hexagonal Mn$_3$Ge (P6$_3$/mmc), -0.75% [0001] uniaxial strain by r²SCAN -> cell volume per atom 14.1 Å³ per atom
B2 RuHf, +3% [111] uniaxial strain by PET-MAD-S 1.6 (machine-learned potential) -> cell volume per atom 17.2 Å³ per atom [experiment: unstrained RuHf (Pm-3m): volume = 16.90 Å³/atom (diffraction)]
AlB$_2$N$_2$P (P3m1) by PBEsol -> cell volume per atom 9.4 Å³ per atom
tantalum diselenide (R-3m) by vdW-DF2 -> cell volume per atom 25.7 Å³ per atom [experiment: TaSe2 (P63/mmc): volume = 21.58 Å³/atom (diffraction)]
ReTa$_2$S$_4$Se$_2$ (P3m1) by r²SCAN+D3(BJ) -> cell volume per atom 20.2 Å³ per atom
barium disilicide (P6/mmm) by PBEsol -> cell volume per atom 24.3 Å³ per atom [experiment: volume = 26.87 Å³/atom (diffraction)]
ScGaO$_3$ (Cmcm) by SevenNet-0 (machine-learned potential) -> cell volume per atom 10.0 Å³ per atom
CuRu$_2$Ti$_3$ (P4/mmm), +2.4% [001] uniaxial strain by PET-MAD-S 1.6 (machine-learned potential) -> cell volume per atom 14.7 Å³ per atom
Ga$_5$Te$_6$ (C2/m) by PBEsol -> cell volume per atom 25.4 Å³ per atom
CuTcF$_6$ (R-3) by r²SCAN -> cell volume per atom 12.1 Å³ per atom
ScGa$_2$B$_3$N$_6$ (P-62m) by r²SCAN+D3(BJ) -> cell volume per atom 13.2 Å³ per atom
HfMg$_4$SiO$_8$ (P3m1) by HSE06 -> cell volume per atom 11.3 Å³ per atom
InAl3S4 (P63mc) by HSE06+D3 -> cell volume per atom 23.2 Å³ per atom
Hg$_2$MgPb$_3$Te$_6$ (Cmmm) by MACE-MPA-0 (machine-learned potential) -> cell volume per atom 32.3 Å³ per atom
Co$_5$Zr (F-43m) by PBEsol -> cell volume per atom 12.1 Å³ per atom
Zn$_5$CaO$_6$ (P3m1) by PBEsol -> cell volume per atom 12.6 Å³ per atom